crystal & space group & case & experimental value & theory & total magnetic moment per atom [μB per atom] \\
\hline
MnVO4 (manganese vanadium oxide) & Pmn2_1 & - & - & WC & 0.67 \\
nickel (Ni) & - & thin (11-20)-oriented layer, thickness ≈ 8 Å & - & DFT-PBE & 0.68 \\
MnSe & Fm-3m & (001) surface, 7.7 Å film & - & DFT-PBE & 2.24 \\
europium sulfide (EuS) & Fm-3m & - & saturation moment per atom = 3.4 μB (powder, saturation magnetization extrapolated to 0 K) & DFT-PBEsol & 3.46 \\